{"formula": "K2YBiTe4", "sg": "P2/m", "xc": "r²SCAN+rVV10", "net magnetic moment [μB per atom]": 0.0}
{"formula": "SrTiO3 (strontium titanium trioxide)", "sg": "R-3c", "xc": "DFT-r2SCAN", "net magnetic moment [μB per atom]": 0.0}
{"formula": "HfTi4N4", "sg": "C2/c", "xc": "DFT-r2SCAN", "net magnetic moment [μB per atom]": 0.0}
{"formula": "BaZnIn6", "sg": "P4/mmm", "xc": "DFT-r2SCAN", "net magnetic moment [μB per atom]": 0.0}
{"formula": "La3Nb4C5", "sg": "Immm", "xc": "DFT-r2SCAN", "net magnetic moment [μB per atom]": 0.0}
{"formula": "Ni2Ir", "sg": "Cmcm", "xc": "DFT-r2SCAN", "net magnetic moment [μB per atom]": 0.8}
{"formula": "Cu2Ni2Mo3O12", "sg": "Pnma", "xc": "r²SCAN+U", "net magnetic moment [μB per atom]": 0.0}
{"formula": "Bi2W2O9", "sg": "Cmc21", "xc": "DFT-r2SCAN", "net magnetic moment [μB per atom]": 0.0}
{"formula": "HgAs2O6", "sg": "P-31m", "xc": "r²SCAN+rVV10", "net magnetic moment [μB per atom]": 0.0}
{"formula": "Ti6Ta2Co17Al7", "sg": "Fm-3m", "xc": "DFT-r2SCAN", "net magnetic moment [μB per atom]": 0.4}
{"formula": "CeSi (cerium monosilicide)", "sg": "Pnma", "xc": "DFT-r2SCAN", "remark": "the magnetic order is undecided", "net magnetic moment [μB per atom]": 0.0, "measured": "saturation moment per atom 0.875 μB (orthorhombic FeB-type, single crystal)"}
{"formula": "Na2B4N5H", "sg": "Pnma", "xc": "DFT-PBEsol", "net magnetic moment [μB per atom]": 0.0}
{"formula": "Ba3In2O6", "sg": "R-3c", "xc": "DFT-r2SCAN", "net magnetic moment [μB per atom]": 0.0}
{"formula": "BaAu2SiSe4", "sg": "I222", "xc": "r²SCAN+rVV10", "net magnetic moment [μB per atom]": 0.0}
{"formula": "SmNi4Sb2", "sg": "I4/mcm", "xc": "DFT-r2SCAN", "remark": "4f moments left out", "net magnetic moment [μB per atom]": 0.0}
{"formula": "Cu2Ga3Al3TeS9", "sg": "P1", "xc": "DFT-r2SCAN", "net magnetic moment [μB per atom]": 0.0}
{"formula": "Pt2FeGa", "sg": "I4/mmm", "xc": "DFT-r2SCAN", "net magnetic moment [μB per atom]": 0.9}
{"formula": "Tl3MgCdTa3O14", "sg": "R-3m", "xc": "r²SCAN+rVV10", "net magnetic moment [μB per atom]": 0.0}
{"formula": "HgNb6S14", "sg": "P1", "xc": "r²SCAN+rVV10", "remark": "the magnetic order is undecided", "net magnetic moment [μB per atom]": 0.0}
{"formula": "CaSi2 (calcium disilicide)", "sg": "P63/mmc", "xc": "DFT-r2SCAN", "net magnetic moment [μB per atom]": 0.0}
{"formula": "NdY3S6", "sg": "P21/m", "xc": "r²SCAN+rVV10", "remark": "4f moments left out", "net magnetic moment [μB per atom]": 0.0}
{"formula": "TlGdW2O8", "sg": "I-4", "xc": "DFT-r2SCAN", "remark": "the magnetic order is undecided", "net magnetic moment [μB per atom]": 0.6}
{"formula": "Zr33PdAu11C30", "sg": "P-3", "xc": "DFT-r2SCAN", "net magnetic moment [μB per atom]": 0.0}
{"formula": "BaLa2BC2O", "sg": "Cmcm", "xc": "DFT-r2SCAN", "net magnetic moment [μB per atom]": 0.0}
{"formula": "Ra3GaN3", "sg": "Pnma", "xc": "DFT-r2SCAN", "net magnetic moment [μB per atom]": 0.0}
{"formula": "NaCl-type protactinium carbide", "xc": "DFT-r2SCAN", "net magnetic moment [μB per atom]": 0.0}
{"formula": "Ba6Ge3B4N4", "sg": "Pm", "xc": "r²SCAN+rVV10", "net magnetic moment [μB per atom]": 0.0}
{"formula": "Ba4ZnNi2O9", "sg": "P321", "xc": "r²SCAN+U", "net magnetic moment [μB per atom]": 0.0}
{"formula": "Hf16Ni31HgAl16", "sg": "I-4m2", "xc": "DFT-r2SCAN", "net magnetic moment [μB per atom]": 0.0}
{"formula": "Ac3Mg3Ni2Zn", "sg": "P-62m", "xc": "DFT-PBEsol", "net magnetic moment [μB per atom]": 0.0}
{"formula": "PrNi4Ru", "sg": "Cmmm", "xc": "DFT-r2SCAN", "remark": "4f moments left out", "net magnetic moment [μB per atom]": 0.5}
{"formula": "FeTi2TaO8", "sg": "Pmma", "xc": "r²SCAN+U", "net magnetic moment [μB per atom]": 0.0}